Task: estimate the SevenNet-0 (machine-learned potential) result for La2Ni2Ag in P4/mbm.
Answer: V/N 21.6 Å³/atom

Q: What does DFT (r2SCAN) give for Ni3Fe4Cu in Cmmm?
A: The V/N is 11.3 Å³/atom.

Task: estimate the SevenNet-l3i5 (machine-learned potential) result for Pd2Rh2Ni in Cm.
Answer: V/N 14.2 Å³/atom

Q: What does r²SCAN+D3(BJ) give for ZrCl2I2 in C2/c?
A: The V/N is 34.8 Å³/atom.

Q: What does DFT-PBEsol give for β-quartz GeO2?
A: The V/N is 16.4 Å³/atom.
When GeO2 (P42/mnm) is measured, the volume is 9.26 Å³/atom (diffraction).

Task: estimate the optB88-vdW result for CsTlK2S2 in Pmn21.
Answer: V/N 32.5 Å³/atom

Q: What does SevenNet-0 (machine-learned potential) give for BaCuCrTe3 in P21/m?
A: The V/N is 28.8 Å³/atom.

Task: estimate the DFT-PBEsol result for Ag2HgGeSeTe3 in Cm.
Answer: V/N 29.7 Å³/atom

Task: estimate the DFT (r2SCAN) result for Au6InSb in Pmm2.
Answer: V/N 19.0 Å³/atom

Q: What does MACE-MPA-0 (machine-learned potential) give for BaSrMgIn in F-43m?
A: The V/N is 36.9 Å³/atom.

Task: estimate the DFT (r2SCAN) result for RbK2I3 in Immm.
Answer: V/N 46.7 Å³/atom

Task: estimate the r²SCAN+rVV10+SOC result for In3GaP3Sb in Amm2.
Answer: V/N 26.1 Å³/atom

Task: estimate the MS-B86bl result for MoPd2 in R-3m.
Answer: V/N 14.9 Å³/atom

Q: What does DFT (r2SCAN) give for CuAg3Ge2S6 in P1?
A: The V/N is 21.1 Å³/atom.

Q: What does MACE-MPA-0 (machine-learned potential) give for Pd6InSb in P-6m2?
A: The V/N is 16.6 Å³/atom.

Task: estimate the SevenNet-l3i5 (machine-learned potential) result for Cs2OsCl5Br in I4mm.
Answer: V/N 33.9 Å³/atom